PET-MAD-S 1.6 (machine-learned potential) gives CuPt-ordered Ga<sub>0.5</sub>Al<sub>0.5</sub>As (+1% biaxial strain in the (0001) plane) a cell volume per atom of 23.2 Å3/atom. BLYP+D3 gives InAl2Sb3 [P3m1] a cell volume per atom of 32.7 Å3/atom. WC gives Nb<sub>7</sub>HfN<sub>8</sub> [P2/m, No. 10] a cell volume per atom of 10.8 Å3/atom. PBE gives SrAl2Si2 [P-3m1] (-3% biaxial strain in the (0001) plane) a cell volume per atom of 21.8 Å3/atom. BLYP gives Al<sub>4</sub>Ni<sub>3</sub>Co [R3, No. 146] a cell volume per atom of 12.7 Å3/atom. PBE predicts that BaPbHf2O6 [P4/mmm] has a cell volume per atom of 14.7 Å3/atom. PBEsol gives Co<sub>3</sub>La<sub>2</sub> [Cmce, No. 64] a cell volume per atom of 18.2 Å3/atom. In the lab, it shows a volume of 19.59 Å³/atom (diffraction). PBE+D3 predicts that ordered Ga<sub>1.5</sub>Al<sub>0.5</sub>NAs [Cmm2, No. 35] (+2% biaxial strain in the (001) plane) has a cell volume per atom of 16.9 Å3/atom. MACE-MPA-0 (machine-learned potential) gives ordered Sn<sub>0.5</sub>Ge<sub>0.5</sub>Te [R-3m, No. 166] a cell volume per atom of 29.8 Å3/atom. rev-vdW-DF2 predicts that ordered Sn<sub>0.75</sub>Ge<sub>0.25</sub>O [Cm, No. 8] has a cell volume per atom of 17.2 Å3/atom. rVV10 predicts that HfGeTi<sub>2</sub>O<sub>8</sub> [Pmm2, No. 25] (-2% biaxial strain in the (001) plane) has a cell volume per atom of 11.3 Å3/atom. MACE-MPA-0 (machine-learned potential) gives Co<sub>7</sub>Hf<sub>4</sub>Ge<sub>6</sub> [Im-3m, No. 229] a cell volume per atom of 14.2 Å3/atom. MACE-MPA-0 (machine-learned potential) gives Ta<sub>2</sub>AlLaO<sub>8</sub> [C2, No. 5] (+2% biaxial strain in the (100) plane) a cell volume per atom of 14.0 Å3/atom. PBEsol predicts that Pt3PdGeSi3 [Pm] (+3% biaxial strain in the (010) plane) has a cell volume per atom of 15.4 Å3/atom. PBE gives MoTiSr<sub>2</sub>O<sub>6</sub> [I4/m, No. 87] (-1.5% uniaxial strain along [100]) a cell volume per atom of 12.4 Å3/atom. r2SCAN gives Rh<sub>3</sub>Mo [Pm-3m, No. 221] a cell volume per atom of 14.0 Å3/atom. In the lab, Rh3Mo (P63/mmc) shows a volume of 14.02 Å³/atom (diffraction). PBEsol predicts that LaB<sub>12</sub>Pb [P4/mmm, No. 123] (-2% biaxial strain in the (001) plane) has a cell volume per atom of 9.9 Å3/atom. PBEsol gives MnFe5 [P2/m] (-0.5% biaxial strain in the (010) plane) a cell volume per atom of 10.7 Å3/atom. CHGNet 0.3.0 (machine-learned potential) gives PdO<sub>2</sub> [I4<sub>1</sub>/amd, No. 141] (-1% uniaxial strain along [001]) a cell volume per atom of 13.0 Å3/atom. SevenNet-0 (machine-learned potential) predicts that SiC [Pmm2] (+1.2% biaxial strain in the (010) plane) has a cell volume per atom of 11.0 Å3/atom. Experimentally, unstrained SiC (R3m) has a volume of 10.33 Å³/atom (diffraction). r2SCAN+D3(BJ) gives AlB3N4 [Imm2] (at 3 GPa) a cell volume per atom of 9.6 Å3/atom. PET-OMAD-S (machine-learned potential) predicts that PbSnGeSi [Pmm2, No. 25] (+1.5% biaxial strain in the (001) plane) has a cell volume per atom of 29.5 Å3/atom. r2SCAN+rVV10 predicts that TaNbP2 [Pmm2] has a cell volume per atom of 15.8 Å3/atom. PBEsol predicts that cubic CdTe has a cell volume per atom of 34.2 Å3/atom. Experiment gives it a volume of 34.01 Å³/atom (diffraction).